FeNaS3 (space group #148), under biaxial strain of +2% in the (0001) plane
functional: N12-SX
calculated band gap: 0.0 eV

NiMgO2 (space group #141)
functional: PBEsol+DMFT
remark: not the ground state
calculated band gap: 4.5 eV

Cs2SeF2Cl4 (space group I4/mmm), +0.75% uniaxial strain along [110]
functional: DD-RSH-CAM
calculated band gap: 4.9 eV

AlRu3Ti2 (space group #123), +3.6% equibiaxial strain in (001), other strain components zero
functional: r2SCAN+SOC
calculated band gap: 0.0 eV

SbPO5 (space group #129)
functional: DD-r2SCANH
calculated band gap: 5.2 eV

BeZnTeS (space group Cm)
functional: hybrid DFT (HSE06)
calculated band gap: 2.6 eV

ZnYSi (space group #109)
functional: rVV10
calculated band gap: 0.0 eV

half-Heusler NiTiGe (space group #216)
functional: LC-ωPBE
calculated band gap: 5.1 eV

alpha-rubidium azide
functional: DD-RSH-CAM
calculated band gap: 7.9 eV

Ta2WN3 (space group P-62c), on the lattice of Ta2NbN3
functional: hybrid DFT (HSE06)
calculated band gap: 0.0 eV

HfW2N2 (space group Immm)
functional: r2SCAN+rVV10
calculated band gap: 0.0 eV

Ni2IrCoW2Si6 (space group #42)
functional: DFT (PBEsol)
calculated band gap: 0.0 eV

InSe (space group Cm)
functional: rev-vdW-DF2
calculated band gap: 0.3 eV
expt.: InSe (rhombohedral, R3m): band gap = 1.32 eV (indirect)

CsGeAs (space group #156)
functional: PBEsol+D3
calculated band gap: 0.2 eV

Cu2BaGeS4 (space group #152), under biaxial strain of -0.8% in the (0001) plane
functional: revPBE0
calculated band gap: 3.2 eV
expt.: unstrained Cu2BaGeS4 (P3121): band gap = 2.47 eV (powder)

TaTiS3Se (space group #156)
functional: hybrid DFT (HSE06)
calculated band gap: 0.0 eV

LiMgHgP (space group F-43m)
functional: r2SCAN+D3(BJ)
calculated band gap: 0.3 eV

CuLaO2 (space group #194), +1% equibiaxial strain in (0001), other strain components zero
functional: DFT (PBEsol)
calculated band gap: 2.4 eV

GaAl2In3Sb6 (space group #157), under biaxial strain of -0.75% in the (0001) plane
functional: PBE0-1/3
calculated band gap: 2.0 eV

VFe4AlSi2 (space group R-3m)
functional: HISS
calculated band gap: 1.7 eV

disodium sulfide (Na2S) (space group #136)
functional: hybrid DFT (HSE06)
calculated band gap: 2.8 eV

PbTe (space group P63/mmc), -0.8% uniaxial strain along [11-20]
functional: PBEsol0
calculated band gap: 0.9 eV
expt.: unstrained PbTe (phase not stated): band gap = 0.31 eV (300 K, at L point)

AlIn3AsSb3 (space group #156)
functional: mBEEF
calculated band gap: 0.0 eV

Sc2InYTe2 (space group #99)
functional: DFT (r2SCAN)
calculated band gap: 0.0 eV

InAl3As2Sb2 (space group R3m)
functional: hybrid DFT (HSE06)
calculated band gap: 1.1 eV

Zn2HgMgS4 (space group #156)
functional: ωB97X
calculated band gap: 6.6 eV

CdTlF6 (space group P-1)
functional: DFT (LDA)
calculated band gap: 0.0 eV

Ru2SrP2 (space group #139)
functional: hybrid DFT (HSE06)
calculated band gap: 0.0 eV

Zn4MgSe3Te2 (space group #8)
functional: vdW-DF-C09
calculated band gap: 1.4 eV

InTlFrCl3 (space group #65)
functional: optB88-vdW
calculated band gap: 2.4 eV

Al2Ga2N3As (space group #35)
functional: mBEEF
calculated band gap: 0.0 eV

Hf3TiN4 (space group Cmmm)
functional: hybrid DFT (HSE06)
calculated band gap: 0.0 eV